DFT results

[DFT (PBEsol)] Cu2Au (P63/mmc), at 6 GPa: lattice constant a = 4.250 Å, lattice constant c = 5.049 Å, mean distance to the nearest neighbour = 2.477 Å, mean distance from the Cu site to its first shell of neighbours = 2.685 Å
[DFT (PBE)] NaAgClBr (R3m): energy of formation = -1.07 eV per atom
[MACE-MPA-0 (machine-learned potential)] MgTaO3 (Pm-3m): volume = 12.7 Å³ per atom
[DFT (PBEsol)] C54 titanium disilicide (Fddd), (001)-plane biaxial strain: +2%: volume = 14.3 Å³ per atom [measured: unstrained TiSi2 (Fddd): volume 14.14 Å³/atom (diffraction)]